First-principles data

| Crystal | Case | measured | Theory | Result |
|---|---|---|---|---|
| B1 PbTe(001) | film 16.1 angstroms in thickness | PbTe (cubic, Fm-3m): electron affinity = 4.6 eV (298 K) | DFT-PBEsol | E_vac − E_CBM 3.82 eV |
| 4H-GaSe | sheet, 2 monolayers | GaSe (P63mc): band gap = 2.3 eV (film, 3 layers, 77 K, scanning tunnelling spectroscopy) | PBE0@PBE | calculated electronic band gap 2.87 eV |